Calculated properties

| compound | symmetry | system | experiment | method | remark | result |
|---|---|---|---|---|---|---|
| monoclinic Zn<sub>5</sub>Se<sub>2</sub>Te<sub>3</sub> | Cm | - | - | r2SCAN+D4 | doubtful: it includes the strain energy of another functional's geometry | ΔH<sub>f</sub> -0.65 eV/atom |
| Nb2Mo2S3Se5 | P3m1 | - | - | GFN1-xTB (tight binding) | - | electronic density of states near the Fermi level (within about 0.4 eV) 0.521 states/eV per atom |
| tetragonal VTaSe<sub>5</sub> | I4mm | - | - | DFT (PBEsol) | - | a 6.574 Å; c lattice constant 11.72 Å; calculated density 4.109 g/cm^3; ⟨d<sub>NN</sub>⟩ 2.333 Å; d<sub>min</sub>(V–first shell) 2.284 Å; maximum distance from V to its first-shell neighbors 2.350 Å |
| orthorhombic Ni<sub>3</sub>Pt<sub>3</sub>Fe<sub>2</sub> | Pmm2 | (001) in-plane biaxial strain of +2.4%, no out-of-plane cell relaxation | - | DFT (PBE) | - | magnetic moment 1.19 μB per atom |
| monoclinic MoWNb<sub>2</sub>S<sub>8</sub> | Cm | - | - | DFT-LDA | doubtful | electronic density of states near the Fermi level (within about 0.4 eV) 0.442 states/eV per atom |
| PtGe3Se2Te2 | C2/m | - | - | MACE-MPA-0 (machine-learned potential) | - | lowest zone-center optical phonon frequency (negative if imaginary) -70.89 cm⁻¹ |
| monoclinic TiZr<sub>2</sub>HfO<sub>8</sub> | Pm | - | - | DFT (PBE) | - | V/N 11.5 A^3/atom |
| rock-salt SrTe | Fm-3m | - | smallest direct gap = 3.6 eV (optical spectroscopy) | GW (G0W0@PBE) | - | calculated band gap 2.88 eV |